ScIr2Ga4 (R-3m) / HSE / atomic volume 16.0 Å³/atom
Ba2BiNbO6 (No. 12), +0.8% uniaxial strain along [001] / r²SCAN / atomic volume 15.8 Å³/atom
CrNa2Te4Ti (No. 10) / r²SCAN+rVV10 / atomic volume 26.4 Å³/atom
N2OV6 (No. 162) / rMS-RPBEl / atomic volume 10.6 Å³/atom
Ti2Nb4CN5 (P3m1) / r²SCAN / atomic volume 10.6 Å³/atom
Sc6AlGaSi4 (C2/m), +0.8% biaxial strain in the (001) plane / vdW-DF2 / atomic volume 19.9 Å³/atom
ZnO (F-43m) / vdW-DF-cx / atomic volume 11.9 Å³/atom [experiment: ZnO (P63mc): volume 11.90 Å³/atom (298 K, diffraction)]
RuV3 (No. 223) / LAK / atomic volume 13.9 Å³/atom
K2Se4TlV (No. 121), at 1 GPa / r²SCAN / atomic volume 29.2 Å³/atom
BBe2F2FrO3 (No. 155) / M06-SX / atomic volume 13.9 Å³/atom
fluorite-type SrCl2 (Fm-3m), -0.8% uniaxial strain along [110] / HSE06+D3 / atomic volume 28.2 Å³/atom [experiment: unstrained SrCl2 (Fm-3m): volume 28.30 Å³/atom (diffraction)]
As2BaCdSr (No. 36), -2% biaxial strain in the (001) plane / HSE / atomic volume 30.1 Å³/atom